Computed values

We ran HISS on the (010) surface of BaSr4O5 (space group C2/m) (5.5 Å film) and found that its computed energy gap is 2.6 eV.

When the (11-20) surface plane of tin phosphide (Sn<sub>3</sub>P<sub>4</sub>) (space group R-3m, #166) (thickness t = 10.2 Å) is calculated with AM05, the computed energy gap is 0.0 eV.

When the (11-20) surface plane of ordered Mg<sub>0.25</sub>Hg<sub>0.5</sub>Zn<sub>0.25</sub>S (space group R3m, #160) (thickness t = 10.1 Å) is calculated with HSE, the computed energy gap is 2.3 eV.

We ran DSH on NaAgTeI<sub>6</sub> (space group R3, #146) and found that its computed energy gap is 3.0 eV.

As measured, bulk CdS (P63mc) has a band gap of 2.58 eV (at 1.3 K). When the (110) surface of CdS (space group P42/mnm) (7.5 Å film) is calculated with GGA-PBEsol, the computed energy gap is 0.0 eV.

When the (100) surface plane of Sc-Pt-Zn compound Sc<sub>2</sub>Pt<sub>5</sub>Zn (space group Pbam, #55) (thickness t = 5.6 Å) is calculated with HSE, the computed energy gap is 0.0 eV.

We ran HISS on a nanosheet of ZrSnS<sub>2</sub>Se<sub>2</sub> (space group Pmn2<sub>1</sub>, #31) (3-layer) and found that its computed energy gap is 0.8 eV.

We ran HSE12 on the (100) surface plane of ordered HgSe<sub>0.5</sub>Te<sub>0.5</sub> (space group Pmn2<sub>1</sub>, #31) (thickness t = 6.7 Å) and found that its computed energy gap is 1.6 eV.

We ran DFT-LDA on gallium aluminum arsenide (GaAl<sub>2</sub>As<sub>3</sub>) (space group Cm, #8) and found that its computed energy gap is 1.3 eV.

When the W-Ir-Al compound WIr<sub>5</sub>Al<sub>4</sub> (space group P4/mmm, #123) is calculated with optB88-vdW, the computed energy gap is 0.0 eV.

When V<sub>4</sub>Au<sub>2</sub>CN (space group P-3m1, #164) is calculated with HSE, the computed energy gap is 0.0 eV.

We ran PBEsol+D3(BJ) on ordered Sn<sub>0.5</sub>Si<sub>0.5</sub>O<sub>2</sub> (space group P6<sub>3</sub>, #173) and found that its computed energy gap is 3.2 eV.

We ran GGA-PBEsol on a (110)-oriented film of Sr-Mg-In compound Sr<sub>5</sub>MgIn<sub>4</sub> (thickness ≈ 9 Å, Ga substituted for the outermost In) and found that its computed energy gap is 0.0 eV.

We ran HISS+SOC on the (100) surface plane of Ba-La-Rh compound Ba<sub>2</sub>LaRh (space group P4/nmm, #129) (thickness t = 10.2 Å) and found that its computed energy gap is 0.0 eV.

When the (10-10) surface plane of Nb-Ni compound NbNi<sub>3</sub> (space group P6<sub>3</sub>/mmc, #194) (thickness t = 8.8 Å) is calculated with r²SCAN, the computed energy gap is 0.0 eV.

When a (001)-oriented film of Ca-Mg-Rh compound Ca<sub>8</sub>Mg<sub>2</sub>Rh (film thickness ~13 Å, plane indexed on the ordered lattice, Ba replacing the outermost Ca atoms) is calculated with GGA-PBEsol, the computed energy gap is 0.0 eV.

Experiment gives LaVO3 (Pnma) a band gap of 1.1 eV (optical spectroscopy). We ran HSE on orthorhombic LaVO<sub>3</sub> (remark: not the ground state; doubtful) and found that its computed energy gap is 2.2 eV.

When the (001) surface plane of vanadium selenide (V<sub>2</sub>Se<sub>3</sub>) (space group P-1, #2) (thickness t = 7.8 Å) is calculated with PBEsol+DMFT (remark: not the ground state), the computed energy gap is 0.0 eV.

Experiment gives bulk CaPtAs (I41md) a band gap of 0 eV (a metal, no gap). We ran GGA-PBEsol on the (110) surface plane of calcium platinum arsenide (CaPtAs) (space group Pmc2<sub>1</sub>, #26) (thickness t = 3.9 Å) and found that its computed energy gap is 0.4 eV.

When the Ti-Pd compound Ti<sub>5</sub>Pd (space group P4/mmm, #123) is calculated with MS1, the computed energy gap is 0.0 eV.

When the La-Pd-Al compound LaPd<sub>4</sub>Al<sub>2</sub> (space group I4/mmm, #139) is calculated with r²SCAN, the computed energy gap is 0.0 eV.

When a nanosheet of iron gallium sulfide (Fe<sub>2</sub>Ga<sub>2</sub>S<sub>5</sub>) (space group P-3m1, #164) (thickness 1 layer) is calculated with HSE (remark: not the ground state), the computed energy gap is 1.8 eV.

When Ca4YSe5 (space group I4/mmm) is calculated with r²SCAN, the computed energy gap is 0.0 eV.

When the (10-10) surface plane of yttrium silver aluminum germanide (YAgAl<sub>4</sub>Ge<sub>2</sub>) (space group R-3m, #166) (thickness t = 4.9 Å) is calculated with GGA-PBEsol, the computed energy gap is 0.0 eV.